First-principles data

hafnium titanium molybdenum oxide Hf2TiMoO8 (P2, No. 3) | PBEsol | DOS within ~0.4 eV of EF: 0.314 states/eV per atom | spin polarization near the Fermi level: 81.89 % | largest atomic spin magnetic moment: 1.440 μB
strontium indium tantalum oxide Sr2InTaO6 (Fm-3m, No. 225) | LDA (remark: doubtful: it includes the strain energy of another functional's geometry) | ΔHf: -3.02 eV/atom
ZrHfO4 (P-4m2), at 12 GPa | HSE06@PBE | calculated Eg^dir: 6.421 eV
SnZnGe2N4 (Cm, No. 8) | MACE-MPA-0+D3(BJ) (machine-learned potential) (remark: without LO-TO splitting) | maximum zone-center phonon frequency (no LO-TO splitting): 796 cm-1
Ba4SbNbS8 (C2/m, No. 12), uniaxial strain ∥ [010]: +1.2% | SevenNet-l3i5 (machine-learned potential) | volume per atom: 28.8 Å^3/atom
HfSn3Se6S2, two-dimensional crystal | HSE06@PBE | conduction band minimum below the vacuum level: 5.63 eV
magnesium cadmium zinc selenide Mg3CdZn4Se8 (Pm, No. 6) | PBE | calculated Eg^dir: 1.413 eV
body-centered cubic W | vdW-DF-cx | stiffness matrix element C44: 155.6 GPa | νH: 0.292 | aggregate compressional wave velocity VP: 5.315 km/s | polycrystalline shear wave velocity: 2.882 km/s | elastic Debye temperature θD: 380.8 K [lab value: C44 152.7 GPa (single crystal, 293 K, ultrasonic), Poisson's ratio 0.28 (polycrystal, 295 K), longitudinal speed of sound 5200 m/s (typical value), transverse speed of sound 2.86 km/s (298 K), Debye temperature 310 K (bcc, mean value)]
barium tin titanium oxide Ba2SnTiO6 (P4/mmm, No. 123), uniaxial strain ∥ [100]: +1% | PBE | CBM effective mass: 0.29 m₀
TaBGe2 (P3m1, No. 156) | PBEsol | volume per atom: 16.7 Å^3/atom
GeTiO4 (F-43m, No. 216), in the GeSiO4 lattice | PET-OMat-S (machine-learned potential) | stiffness matrix element C11: 193.5 GPa | stiffness matrix element C12: 205.3 GPa | stiffness matrix element C44: -3.94 GPa
NbWCN (Pmma, No. 51), (001)-plane biaxial strain: -1.5% | r2SCAN | volume per atom: 10.3 Å^3/atom
B2NAs (P-6m2) | GW (G0W0@PBE) | calculated Eg^dir: 0.744 eV
PbSi2N4 (Cc, No. 9) | PBEsol | density: 6.407 g/cm^3 | mean nearest-neighbor separation: 1.784 angstrom | lattice constant a: 6.656 angstrom | lattice constant b: 10.07 angstrom | unit-cell parameter c: 5.865 angstrom | interaxial angle β in the conventional cell: 122.6 deg
layered LiNiO2 (R-3m) | WC | calculated band gap: 0.00 eV [lab value: band gap 0.4 eV (powder)]
CsCl-type LiAg (Pm-3m, No. 221), uniaxial strain ∥ [110]: +2% | PBEsol | min. optical phonon freq. at Γ (imag. as negative): 330.0 cm-1